At the PBE+D3(BJ) level, a freestanding sheet of ZrSeTe (space group #156) (2 layers) shows a mean distance to the nearest neighbour of 2.748 Å, a height between the outermost atoms of 9.779 Å and a mean spacing of the layers of 6.356 Å. At the DFT-PBEsol level, a neutral missing cadmium atom in CaCdSi2O6 (space group #15) (40-atom cell, from the pure elements) shows a formation energy of 5.58 eV. According to DFT-r2SCAN, Sr2Pd4As2SbP (space group #99) has a volume of 20.3 Å³ per atom. At the DFT-r2SCAN level, the (100) surface of Cd2ZnSSe2 (space group I-4m2) (8.4 Å film) shows a surface energy of 0.40 J/m². According to PBE+D3(BJ), a neutral Ag vacancy in AgCuIn2S4 (space group I-4) (32-atom cell, from the pure elements) (remark: doubtful: it includes the strain energy of another functional's geometry) has a formation energy of 0.86 eV. According to DFT-PBE, Ge2Sb2SeSTe3 (space group #8) (remark: doubtful: it includes the strain energy of another functional's geometry) has an energy of mixing from Ge2Sb2Se2Te3 and Ge2Sb2S2Te3 in the Cm structure of 0.220 meV/atom. According to PET-MAD-S 1.6 (machine-learned potential), Ba2MgInSi2 (space group #25) has a volume of 30.6 Å³ per atom. According to r2SCAN+rVV10, a freestanding sheet of PbSnSe2Te (space group #160) (3 layers) (remark: doubtful) has a work function of 4.90 eV. At the DFT-PBEsol level, the (100) surface of SiO2 (space group I41/amd) (7.0 Å film) shows a surface energy of 1.29 J/m². When SiO2 (amorphous) is measured, the mean surface energy is 0.27 J/m² (surface enthalpy). According to DFT (LDA), Ta (110) (space group #229) (13.9 Å film) (remark: doubtful: it includes the strain energy of another functional's geometry) has a surface energy of 2.74 J/m². As measured, Ta (bcc, Im-3m) has a mean surface energy of 2.9 J/m² (best value, extrapolated to 0 K). At the PET-OMAD-S (machine-learned potential) level, TiCu2Al (space group #99) shows a lowest optical phonon at the zone centre (negative if imaginary) of 171.3 cm⁻¹. At the PBE+D3(BJ) level, SnPtS2Se2 (space group #156) shows a computed gap between filled and empty levels of 0.000 eV. At the DFT-PBEsol level, a neutral hafnium antisite on the niobium site (site 2 of 2) in Hf3ZrNb4N8 (space group #187) (32-atom cell) shows a density of states within about 0.4 eV of the Fermi level of 0.353 states/eV per atom. According to DFT-PBE, PtCuSn2 (10-10) (space group #164) (14.2 Å film) has a computed band gap of 0.00 eV. According to DFT (LDA), CsK3 (110) (space group #123) (11.3 Å film) has a surface energy of 0.20 J/m². According to rigid-ion Morse (force field), Sn3SiO8 (space group #10) has a volume of 11.0 Å³ per atom. At the DFT (LDA) level, InSbSe3 (space group #160) shows an electron effective mass of 0.22 electron masses. According to DFT-PBEsol, CaCu5 (space group #191) has a density of states within about 0.4 eV of the Fermi level of 0.408 states/eV per atom. At the PET-OMAD-S+D3(BJ) (machine-learned potential) level, In2GaAlSb4 (010) (space group #8) (11.4 Å film) shows a surface energy of 0.72 J/m². At the DFT-r2SCAN level, the (010) surface of Zn5S2Se2Te (space group Imm2) (4.0 Å film) (remark: doubtful: it includes the strain energy of another functional's geometry) shows a surface energy of 0.34 J/m². According to PW91, Cs2SnPbCl3Br3 (space group #6) has a formation energy of -1.71 eV per atom. According to MACE-MPA-0 (machine-learned potential), a boron dopant on a carbon site (site 2 of 2) in Hf4C3N (space group #166) (1 in 12) has a substitution energy of 1.72 eV. According to DFT-HSE06, a neutral O interstitial in alpha-PbO2-type GeO2 (space group Pbcn) (24-atom cell) has a computed widest gap near the Fermi level of 3.374 eV and a computed gap between filled and empty levels of 3.374 eV. In the lab, undoped GeO2 (rutile, P42/mnm) shows a band gap of 4.68 eV (10 K, optical absorption). At the DFT-r2SCAN level, TiSiO4 (space group #216) (remark: doubtful) shows a hole mass (harmonic mean over directions) of 1.651 m_e.